Calculated properties

Q: What does PET-OMat-S (machine-learned potential) give for tetragonal Pd₆Si (palladium silicide) (space group P4/mmm, no. 123) (under 4 GPa pressure)?
A: The volume is 15 Å³ per atom.

Task: estimate the r2SCAN+D3(BJ) result for monoclinic GeCl₂Br₂ (space group C2/c, no. 15) (under 1.5 GPa pressure).
Answer: volume 28 Å³ per atom

Q: What does DFT (PBEsol) give for La2RhIn4Ge2 (space group I4/mmm)?
A: The volume is 24 Å³ per atom.

Q: What does EAM (force field) give for AuAl8 (space group I4/mmm) (-0.75% biaxial strain in the (100) plane)?
A: The volume is 17 Å³ per atom.

Q: What does DFT (r2SCAN) give for orthorhombic Ti₅Al intermetallic (space group Cmmm, no. 65) (+0.8% equibiaxial strain in (001))?
A: The volume is 17 Å³ per atom.

Measurements on unstrained CO2 (Pa-3) find a volume of 14.82 Å³/atom (150 K, diffraction).
Q: What does HSE06+D3 give for orthorhombic carbon dioxide (space group Pbcn, no. 60) (-0.75% equibiaxial strain in (100))?
A: The volume is 15 Å³ per atom.

Task: estimate the DFT (r2SCAN) result for rhombohedral Al₅N₃PAs (space group R3m, no. 160) (under 15 GPa pressure).
Answer: volume 12 Å³ per atom

Task: estimate the PET-OMat-S+D3(BJ) (machine-learned potential) result for trigonal Rb₂KNb₃O₉ (rubidium potassium niobium oxide) (space group P3m1, no. 156) (under 3 GPa pressure).
Answer: volume 13 Å³ per atom

Task: estimate the DFT (PBEsol) result for rhombohedral WAl₂Mo₂C₅ (tungsten aluminum molybdenum carbide) (space group R3m, no. 160).
Answer: volume 10 Å³ per atom

Q: What does hybrid DFT (HSE06) give for tetragonal LiHg₂AlSe₄ (lithium mercury aluminum selenide) (space group I-4, no. 82)?
A: The volume is 26 Å³ per atom.

Q: What does PET-OMAD-S (machine-learned potential) give for ScNiAl2 (space group Cmcm)?
A: The volume is 16 Å³ per atom.

Q: What does MACE-MPA-0 (machine-learned potential) give for rhombohedral CoPd₂PtTe₆ (cobalt palladium platinum telluride) (space group R-3, no. 148) (under 1.5 GPa pressure)?
A: The volume is 23 Å³ per atom.

Q: What does DFT (PBEsol) give for rhombohedral IrRh₂CoAl₄ intermetallic (space group R-3m, no. 166)?
A: The volume is 13 Å³ per atom.

Task: estimate the HISS result for orthorhombic Zn₃MnO₄ (zinc manganese oxide) (space group Pmmm, no. 47).
Answer: volume 10 Å³ per atom

Q: What does SevenNet-0 (machine-learned potential) give for orthorhombic Ti₂Ta₃Hf₃ intermetallic (space group Immm, no. 71)?
A: The volume is 19 Å³ per atom.

Q: What does DFT (PBEsol) give for Cr2VNb2N5 (space group P1) (Cm order)?
A: The volume is 9 Å³ per atom.

Q: What does SevenNet-l3i5+D3(BJ) (machine-learned potential) give for Sr2TiPtO6 (space group I4/m)?
A: The volume is 12 Å³ per atom.

Q: What does DFT (r2SCAN) give for hexagonal ordered SrAgP₀.₅Sb₀.₅ (space group P-6m2, no. 187) (+3% equibiaxial strain in (10-10))?
A: The volume is 27 Å³ per atom.

Q: What does HSE12s give for BaIrO2 (space group Cmcm)?
A: The volume is 17 Å³ per atom.

Experimentally, unstrained BaYAgSe3 (Cmcm) has a volume of 26.36 Å³/atom (diffraction).
Task: estimate the DFT (PBEsol) result for orthorhombic BaYAgSe₃ (barium yttrium silver selenide) (space group Cmcm, no. 63) (-1% equibiaxial strain in (001)).
Answer: volume 26 Å³ per atom

Q: What does DFT (PBEsol) give for CaLaPd2As2 (space group P-3m1)?
A: The volume is 21 Å³ per atom.

Q: What does hybrid DFT (HSE06) give for monoclinic Li₂CrBr₄ (lithium chromium bromide) (space group C2/m, no. 12) (+0.8% equibiaxial strain in (010))?
A: The volume is 24 Å³ per atom.

Task: estimate the DFT (PBEsol) result for tetragonal Cu₂ZnVS₄ (copper zinc vanadium sulfide) (space group I-4, no. 82).
Answer: volume 18 Å³ per atom

Q: What does hybrid DFT (HSE06) give for MgCrF5 (space group C2/c)?
A: The volume is 12 Å³ per atom.